DFT results

Formula, Symmetry, System, Method, V/N [Å^3/atom], measured
RbRhTe2, R-3m, -, PBEsol, 28.5, -
GeSi5, #156, at 1 GPa, r2SCAN, 20.3, -
AgCl6Cs2Rh, #164, +1% biaxial strain in the (10-10) plane, r2SCAN, 30.0, -
NiYZr2, #99, -, SCAN, 21.6, -
CGeSi, #156, -3% uniaxial strain along [0001], PBEsol, 13.7, -
AlCo, #59, -, PBEsol, 11.8, -
Cd2Ge, #225, -, r2SCAN, 23.2, -
AuCa3Sn2, #123, -, HSE06, 26.8, -
ordered In0.75Ga0.25P0.5Sb0.5, #5, +1% biaxial strain in the (100) plane, r2SCAN, 28.8, -
fluorite-type PtSn2, #225, -1% biaxial strain in the (111) plane, PBEsol, 22.3, unstrained PtSn2 (Fm-3m): volume 22.19 Å³/atom (diffraction)
AuPdTi6, #200, -, PET-OMAD-S (machine-learned potential), 15.8, -
BeMgSe2, #122, -, r2SCAN, 21.3, -
ordered Hg0.4Zn0.6S0.2Se0.8, #160, +1.2% biaxial strain in the (11-20) plane, PBEsol, 24.5, -
ceria (CeO2), #225, -1.5% biaxial strain in the (110) plane, revTPSS, 13.2, "unstrained CeO2 (Fm-3m): volume 13.18 Å³/atom (298 K, diffraction)"
C2Eu, #139, -, HSE06, 18.3, "C2Eu (C2/c): volume 18.70 Å³/atom (298 K, diffraction)"
CaMnSi2O6, R-3, -2% uniaxial strain along [11-20], rigid-ion Morse (force field), 12.2, unstrained CaMnSi2O6 (C2/c): volume 11.65 Å³/atom (diffraction)